DFT-PBEsol run on CoRuNi2Ge4 (Pm) finished: density of states within about 0.2 eV of the Fermi energy = 0.404 states/eV per atom
DFT-PBEsol run on ordered Rb0.5K0.5AlBr4 (Cmmm) (remark: without LO-TO splitting) finished: highest optical phonon frequency at Γ = 324 cm^-1
PBE+D4 run on LaLuAl2O6 (I-42m), +2% biaxial strain in the (001) plane finished: orientationally averaged effective hole mass (harmonic average) = 1.242 mₑ
DFT-PBE run on ordered CaZr0.5Ti0.5O3 (Amm2) (remark: doubtful) finished: c = 9.260 Å
mBJ run on FeTa2O6 (P42/mnm), spins alternating (001) planes finished: maximum local spin moment = 3.710 μB [lab value: FeTa2O6 (P42/mnm): ordered moment 4.08 μB (for Fe)]
DFT-PBEsol run on barium calcium titanium oxide Ba2CaTi3O9 (P-3m1) finished: electron band mass = 0.56 mₑ
DFT (r2SCAN) run on Li2CrOF4 (Cmcm) finished: maximum local spin moment = 2.220 μB
GW (G0W0 from PBE) run on wurtzite gallium nitride (P6_3mc), (11-20) in-plane biaxial strain of +3.6% finished: calculated energy band gap = 2.1 eV [lab value: unstrained GaN (wurtzite, P63mc): band gap 3.4 eV (at Γ)]
PBE+D3(BJ) run on Si2GeO6 (C222), (010) in-plane biaxial strain of -2% finished: volume per atom = 14 A^3/atom
DFT (LDA) run on Ge2SbGaS5 (P3m1) (remark: doubtful: the gap is so narrow that the bands may be inverted) finished: electron band mass = 0.26 mₑ
SCAN run on ordered Sn0.1Si0.4Ge0.5 (I-4m2) finished: formation enthalpy = 0.1 eV/atom
DFT (LDA) run on Li6O2ClBr (P4/mmm) finished: compression modulus = 61 GPa
MACE-MPA-0 (machine-learned potential) run on GdZnPO (R-3m), uniaxial [1-100] strain of -0.5% finished: volume per atom = 17 A^3/atom
rev-vdW-DF2 run on ordered WS0.5Te1.5 (P3m1) finished: calculated lowest direct band-gap energy E_dir = 0.644 eV
MACE-MPA-0 (machine-learned potential) run on LaBiRu2O6 (R3) finished: compression modulus = 135 GPa
PET-OMat-S (machine-learned potential) run on Nb2WIrO8 (Cmm2) finished: lowest zone-center optical phonon frequency (negative if imaginary) = 108.7 cm^-1
PET-MAD-S 1.6 (machine-learned potential) run on AgLiSb2F12 (R-3m), under 7.5 GPa pressure finished: volume per atom = 15 A^3/atom
PBE+D3(BJ) run on Hf2ZrSe5Te (Cm), +3% biaxial strain in the (100) plane finished: unit-cell edge length a = 13.77 Å, unit-cell parameter b = 3.856 Å, c = 9.256 Å, ρ_calc = 6.884 g/cm^3, average nearest-neighbor distance ⟨dNN⟩ = 2.685 Å, distance from selenium to the closest atom in its first coordination shell = 2.642 Å
DFT-PBEsol run on ordered AlP0.5As0.5 (P-4m2) finished: formation enthalpy = -0.5 eV/atom
DFT (LDA) run on ZrMoSe3Te (P3m1), (0001) in-plane biaxial strain of -0.8% finished: density of states within about 0.2 eV of the Fermi energy = 0.436 states/eV per atom
PBE+D3(BJ) run on tantalum molybdenum sulfide TaMoS4 (P-6m2) (remark: without LO-TO splitting) finished: highest optical phonon frequency at Γ = 448 cm^-1
DFT (LDA) run on ordered KO3Br0.5Cl0.5 (R3m), uniaxial [1-100] strain of +3.6% finished: orientationally averaged effective hole mass (harmonic average) = 2.454 mₑ
GFN1-xTB (tight binding) run on cubic aluminum phosphide, uniaxial strain ∥ [110]: +3.6%, transverse dimensions constant (remark: without LO-TO splitting) finished: highest optical phonon frequency at Γ = 357 cm^-1 [lab value: unstrained AlP (F-43m): zone-centre TO phonon 54.6 meV (300 K)]
DFT (LDA) run on hafnium tungsten molybdenum nitride HfW3Mo2N6 (P-3m1), under 4 GPa pressure finished: volume per atom = 10 A^3/atom
PET-OMAD-S (machine-learned potential) run on Ag (R-3m), +3% uniaxial strain along [1-100] finished: volume per atom = 17 A^3/atom [lab value: unstrained Ag (Fm-3m): volume 17.06 Å³/atom (diffraction)]
optB88-vdW run on BaCl2 (P-3m1) (remark: doubtful: it includes the strain energy of another functional's geometry) finished: structural energy difference relative to the Pnma form = 168.7 meV atom⁻¹
optB88-vdW run on copper gold zinc germanide CuAuZn2Ge2 (R3m), uniaxial [0001] strain of -1% finished: density of states within about 0.2 eV of the Fermi energy = 0.302 states/eV per atom
rev-vdW-DF2 run on intermetallic WAg (Pm-3m), under 8 GPa pressure (remark: without LO-TO splitting) finished: highest optical phonon frequency at Γ = 173 cm^-1
MS2 run on hafnium vanadium sulfide Hf3VS8 (P-3m1), (0001) in-plane biaxial strain of +2% finished: net magnetization = 0.1 μB per atom
DFT-PBE run on chalcopyrite magnesium silicon nitride, uniaxial [001] strain of +0.8% finished: volume per atom = 11 A^3/atom
DFT-PBE run on rhodium(III) sulfide (R-3c), under 1.5 GPa pressure (remark: without LO-TO splitting) finished: highest optical phonon frequency at Γ = 417 cm^-1
PBE0 run on cesium hexafluoroarsenate (R-3) finished: calculated lowest direct band-gap energy E_dir = 8.219 eV